First-principles data

tetragonal La2RuPd in P4/mmm by PBEsol (remark: without LO-TO splitting) -> highest-frequency Γ mode without LO–TO splitting 149 cm^-1
Nb4Mo3Pt in Pmmm by HSE06 (remark: without LO-TO splitting) -> highest-frequency Γ mode without LO–TO splitting 264 cm^-1
rhombohedral Na2TlInF6 in R3, applied [0001]–[11-20] shear of +4.5% by PBEsol (remark: without LO-TO splitting) -> highest-frequency Γ mode without LO–TO splitting 457 cm^-1
orthorhombic ZrGe in Cmcm, -1.5% (001) biaxial strain by PBEsol (remark: without LO-TO splitting) -> highest-frequency Γ mode without LO–TO splitting 260 cm^-1
tetragonal ZrTa3Si4Te4 in I4mm, -1.2% (001) biaxial strain by r2SCAN+D3(BJ) (remark: without LO-TO splitting) -> highest-frequency Γ mode without LO–TO splitting 456 cm^-1
monoclinic AuAg4Sn in C2/m by HSE06 (remark: without LO-TO splitting) -> highest-frequency Γ mode without LO–TO splitting 149 cm^-1
Hg2GeSiAs4 in I-42m, on the lattice of Cd2GeSiAs4 by PBEsol (remark: without LO-TO splitting) -> highest-frequency Γ mode without LO–TO splitting 363 cm^-1
monoclinic MgHfSiO5 in Cc, P = 4 GPa by PBEsol (remark: without LO-TO splitting) -> highest-frequency Γ mode without LO–TO splitting 995 cm^-1
hexagonal LiVTe2 in P63/mmc by r2SCAN (remark: without LO-TO splitting) -> highest-frequency Γ mode without LO–TO splitting 332 cm^-1
orthorhombic PdSbSe in Pmn21 by PET-MAD-S 1.6 (machine-learned potential) (remark: without LO-TO splitting) -> highest-frequency Γ mode without LO–TO splitting 195 cm^-1
MoSi2-type Au2Al in I4/mmm, +0.8% uniaxial strain parallel to [110] by PET-OMat-S (machine-learned potential) (remark: without LO-TO splitting) -> highest-frequency Γ mode without LO–TO splitting 191 cm^-1
LuPt2Si2 in I4/mmm, on the lattice of LuCr2Si2 by HSE06 (remark: without LO-TO splitting) -> highest-frequency Γ mode without LO–TO splitting 461 cm^-1
rhombohedral Pd2NiIn4 in R-3m by HSE06 (remark: without LO-TO splitting) -> highest-frequency Γ mode without LO–TO splitting 194 cm^-1
SrPt3O6 in Cmmm by r2SCAN (remark: without LO-TO splitting) -> highest-frequency Γ mode without LO–TO splitting 671 cm^-1
orthorhombic Cu2GeSSe2 in Cmc21 by PET-OMat-S (machine-learned potential) (remark: without LO-TO splitting) -> highest-frequency Γ mode without LO–TO splitting 299 cm^-1
tetragonal Cu6TaVSe8 in P-4m2 by PBEsol (remark: without LO-TO splitting) -> highest-frequency Γ mode without LO–TO splitting 351 cm^-1
monoclinic AgNCO in P21/m by r2SCAN+D3(BJ) (remark: without LO-TO splitting) -> highest-frequency Γ mode without LO–TO splitting 2245 cm^-1; vs measured: highest zone-centre phonon = 2152 cm⁻¹ (powder, FT-IR absorption)
hexagonal Ni4SiAs3 in P-6m2 by PET-OMat-S (machine-learned potential) (remark: without LO-TO splitting) -> highest-frequency Γ mode without LO–TO splitting 306 cm^-1
tetragonal VZn3Cu2 in P4/mmm by PET-MAD-S 1.6 (machine-learned potential) (remark: without LO-TO splitting) -> highest-frequency Γ mode without LO–TO splitting 254 cm^-1
hexagonal SrCuAs in P63/mmc by r2SCAN (remark: without LO-TO splitting) -> highest-frequency Γ mode without LO–TO splitting 199 cm^-1
cubic Pd3Ag in Pm-3m, -1.5% (001) biaxial strain by HSE06 (remark: without LO-TO splitting) -> highest-frequency Γ mode without LO–TO splitting 215 cm^-1
trigonal Hf2SSe2Te in P3m1 by r2SCAN+rVV10 (remark: without LO-TO splitting) -> highest-frequency Γ mode without LO–TO splitting 296 cm^-1
Be2SSe in I-42d by PET-OMat-S (machine-learned potential) (remark: without LO-TO splitting) -> highest-frequency Γ mode without LO–TO splitting 623 cm^-1
orthorhombic Sc4Sb2AsTe in Cmmm by PET-OMat-S (machine-learned potential) (remark: without LO-TO splitting) -> highest-frequency Γ mode without LO–TO splitting 244 cm^-1
tetragonal RhLi2Ga in P4/mmm by PBEsol (remark: without LO-TO splitting) -> highest-frequency Γ mode without LO–TO splitting 465 cm^-1
rhombohedral ScCd2BiO6 in R3 by PBEsol (remark: without LO-TO splitting) -> highest-frequency Γ mode without LO–TO splitting 632 cm^-1
SnGeSeTe in P4mm by LDA (remark: without LO-TO splitting) -> highest-frequency Γ mode without LO–TO splitting 170 cm^-1
cubic Ca2C in Fm-3m by HSE06 (remark: without LO-TO splitting) -> highest-frequency Γ mode without LO–TO splitting 270 cm^-1
tetragonal InGaAsBi in P-4m2, fixed InGaAsSb cell by HSE06 (remark: without LO-TO splitting) -> highest-frequency Γ mode without LO–TO splitting 242 cm^-1
tetragonal Cs2CaMgAs2 in P-4m2 by PBEsol (remark: without LO-TO splitting) -> highest-frequency Γ mode without LO–TO splitting 242 cm^-1
tetragonal CaSnTe2 in P4/mmm by LDA (remark: without LO-TO splitting) -> highest-frequency Γ mode without LO–TO splitting 180 cm^-1
trigonal Pb4Cd2Se5Te in P-3m1, +0.75% (0001) biaxial strain by r2SCAN (remark: without LO-TO splitting) -> highest-frequency Γ mode without LO–TO splitting 153 cm^-1